Calculated properties

## CuAu-ordered InGaSb2 [P-4m2]
DFT (LDA) results
remark: doubtful: it includes the strain energy of another functional's geometry
formation enthalpy: -0.09 eV atom⁻¹

## tetragonal Ga$_2$AlP$_3$ [I$\bar{4}$m2, no. 119], (110)-plane biaxial strain: -1%
PET-MAD-S 1.6 (machine-learned potential) results
strain-induced change in total energy: 1.502 meV atom⁻¹
half-trace of the in-plane stress tensor (compression negative): -1.250 GPa

## rhombohedral Li$_5$NCl$_2$ [R$\bar{3}$m, no. 166], -1.5% axial strain in the [1$\bar{1}$00] direction
DFT-PBEsol results
lowest ω$_{opt}$(Γ) (< 0 if imaginary): 103.6 cm-1
⟨ε$_∞$⟩: 3.737
direction-averaged n(0): 1.933

## orthorhombic TaRuRhCo [Pmmm, no. 47], +1.5% axial strain in the [010] direction
DFT-PBEsol results
volume per atom: 13.5 Å3/atom

## orthorhombic Sr$_2$SnS$_4$ [Ama2, no. 40]
HSE06@PBE results
theoretical min. direct gap: 3.566 eV

## trigonal TiRu$_6$Ge$_3$Si$_3$ [P3m1, no. 156]
DFT-PBE results
formation enthalpy: -0.24 eV atom⁻¹

## monoclinic Li$_6$Hf$_2$O$_7$ [C2/c, no. 15], +1.2% axial strain in the [100] direction
DFT-PBE results
volume per atom: 10.5 Å3/atom

## InAu3O2 [R-3m]
PBE+U results
remark: doubtful
DOS within ~0.2 eV of E$_F$: 0.043 states/eV per atom

## orthorhombic Mo$_3$B [Cmcm, no. 63]
DFT-PBE results
DOS within ~0.2 eV of E$_F$: 0.671 states/eV per atom
Hill shear modulus: 114.0 GPa
VRH-averaged elastic modulus E: 300.0 GPa
polycrystalline Poisson's ratio ν (Hill average): 0.316
v$_L$ (polycrystal): 6.737 km/s
transverse wave speed c$_T$ in a polycrystalline solid: 3.491 km/s

## monoclinic Pb$_5$Ge$_7$ [C2, no. 5], in the unit cell of Sn$_5$Ge$_7$
DFT (LDA) results
DOS within ~0.4 eV of E$_F$: 0.488 states/eV per atom

## monoclinic ScInN$_2$ [C2/m, no. 12]
optB88-vdW results
conduction-band effective mass: 0.47 m_e

## NbAlCd2S6 [R3], biaxial ε_∥ = +1.5%, (11-20) plane
HSE06@PBE results
theoretical min. direct gap: 2.089 eV

## rock-salt AgBr [Fm-3m], -1% biaxial strain in the (111) plane
WC results
remark: doubtful
hole effective mass (harmonic mean over directions): 0.487 m_e
measured: unstrained AgBr (Fm-3m): hole mass 0.79 m_e (single crystal, polaron mass; one of two values from band anisotropy, cyclotron resonance)

## L12 Au$_3$Cu, -1% axial strain in the [001] direction
r2SCAN+D4 results
volume per atom: 16.0 Å3/atom
measured: unstrained Au3Cu (Pm-3m): volume 17.07 Å³/atom (diffraction)

## monoclinic WMoTe$_4$ [Cm, no. 8], (100)-plane biaxial strain: +1%
rev-vdW-DF2 results
strain-induced change in total energy: 2.082 meV atom⁻¹
half-trace of the in-plane stress tensor (compression negative): 1.395 GPa

## Fe$_2$PCl, sheet
DFT-PBE results
net magnetic moment μ: 1.20 μ_B/atom